First-principles data

PBE+U predicts that orthorhombic Ru<sub>2</sub>SmEu<sub>2</sub>Ge<sub>2</sub> [Pbcm] has a mean atomic volume of 23.1 Å³/atom.
GFN1-xTB (tight binding) gives rhombohedral ordered Ge<sub>0.5</sub>Si<sub>2.5</sub>N<sub>4</sub> [R-3m] (pressure: 3 GPa) a mean atomic volume of 9.1 Å³/atom.
EAM (force field) predicts that Ni3CuAl4 [P4/mmm] has a mean atomic volume of 13.4 Å³/atom.
PBE+D3(BJ) gives Ga4TeSeS2 [P3m1] a mean atomic volume of 24.5 Å³/atom.
PET-OMat-S (machine-learned potential) gives orthorhombic TaBiPb<sub>2</sub>O<sub>6</sub> [Amm2] (ε<sub>biax</sub> = -1.5% in the (001) plane) a mean atomic volume of 18.0 Å³/atom.
DFT-PBEsol gives AlBAs2 [P3m1] a mean atomic volume of 18.1 Å³/atom.
MACE-MPA-0 (machine-learned potential) predicts that monoclinic CoFeB<sub>2</sub> [P2<sub>1</sub>/m] has a mean atomic volume of 7.8 Å³/atom.
PET-OMat-S (machine-learned potential) gives tetragonal La<sub>2</sub>PN [P4/mmm] a mean atomic volume of 23.6 Å³/atom.
r2SCAN+D3(BJ) gives Se [P3121] (-1.5% biaxial strain in the (0001) plane) a mean atomic volume of 26.0 Å³/atom. When unstrained Se (P3221) is measured, the volume is 27.10 Å³/atom (diffraction).
rigid-ion Morse (force field) gives GeSi3O8 [C2/m] (+0.8% biaxial strain in the (001) plane) a mean atomic volume of 8.7 Å³/atom.
DFT-PBE predicts that trigonal SnZrNbS<sub>6</sub> [P3m1] has a mean atomic volume of 21.5 Å³/atom.
DFT-PBE gives rhombohedral AlGaSe<sub>3</sub> [R-3] a mean atomic volume of 21.7 Å³/atom.
DFT-PBE gives rhombohedral TiMg<sub>2</sub>SiO<sub>6</sub> [R3] (uniaxial strain ε = -2% along [1-100]) a mean atomic volume of 9.7 Å³/atom.
DFT-PBE predicts that NaOH [P4/nmm] has a mean atomic volume of 14.8 Å³/atom. In the lab, NaOH (P21/m) shows a volume of 10.98 Å³/atom (diffraction).
DFT-PBEsol gives rhombohedral ordered Zn<sub>0.5</sub>Hg<sub>0.5</sub>S<sub>0.5</sub>Se<sub>0.5</sub> [R3m] (ε<sub>biax</sub> = +0.5% in the (0001) plane) a mean atomic volume of 24.0 Å³/atom.
DFT (LDA) gives cubic AlBiLa<sub>2</sub>O<sub>6</sub> [Fm-3m] a mean atomic volume of 13.3 Å³/atom.
GFN1-xTB (tight binding) gives rhombohedral TaSi<sub>4</sub>C<sub>5</sub> [R3m] a mean atomic volume of 11.8 Å³/atom.
PBE+D3(BJ) predicts that trigonal ordered HgSe<sub>0.5</sub>Te<sub>0.5</sub> [P3m1] has a mean atomic volume of 32.3 Å³/atom.
PBE+D3(BJ) gives hexagonal ReMoW<sub>2</sub>S<sub>8</sub> [P-6m2] a mean atomic volume of 17.2 Å³/atom.
GFN1-xTB (tight binding) gives rhombohedral tungsten disulphide (uniaxial strain ε = +1% along [0001]) a mean atomic volume of 17.1 Å³/atom. As measured, unstrained WS2 (R3m) has a volume of 17.74 Å³/atom (diffraction).
DFT-r2SCAN predicts that cubic MgTe (magnesium telluride) [Fm-3m] has a mean atomic volume of 26.3 Å³/atom. In experiments on MgTe (P63mc), the volume is 32.42 Å³/atom (diffraction).
DFT-PBEsol predicts that zinc-blende aluminum antimonide (uniaxial strain ε = -0.5% along [111]) has a mean atomic volume of 29.3 Å³/atom. When unstrained AlSb (F-43m) is measured, the volume is 28.86 Å³/atom (diffraction).
optB88-vdW predicts that SnSi3 [P21/m] has a mean atomic volume of 24.2 Å³/atom.
DFT-r2SCAN predicts that tetragonal titanium dihydride has a mean atomic volume of 7.1 Å³/atom. Experiment gives TiH2 (I4/mmm) a volume of 7.25 Å³/atom (diffraction).
r2SCAN+rVV10 predicts that Ga3N2Sb [P3m1] (+0.75% biaxial strain in the (0001) plane) has a mean atomic volume of 16.6 Å³/atom.
DFT-PBEsol gives monoclinic ordered Sn<sub>0.4375</sub>Ge<sub>0.1875</sub>Si<sub>0.375</sub> [Pm] (ε<sub>biax</sub> = +1.5% in the (010) plane) a mean atomic volume of 26.9 Å³/atom.
DFT-PBE predicts that tetragonal Pd<sub>2</sub>CeP<sub>2</sub> [I4/mmm] has a mean atomic volume of 17.1 Å³/atom.
PET-OMAD-S (machine-learned potential) predicts that TaNbP2 [C2] has a mean atomic volume of 15.5 Å³/atom.
PET-OMAD-S+D3(BJ) (machine-learned potential) predicts that rhombohedral BiSbSe<sub>3</sub> [R3m] has a mean atomic volume of 25.7 Å³/atom.
PET-OMat-S (machine-learned potential) predicts that ZrTi2N3 [P-3m1] (-3% biaxial strain in the (10-10) plane) has a mean atomic volume of 10.1 Å³/atom.
GFN1-xTB (tight binding) predicts that trigonal AlGaInP<sub>3</sub> [P3m1] (ε<sub>biax</sub> = +1% in the (10-10) plane) has a mean atomic volume of 23.4 Å³/atom.
DFT-PBEsol predicts that tetragonal ZnMn<sub>6</sub>GeC<sub>2</sub> [P4/mmm] has a mean atomic volume of 10.7 Å³/atom.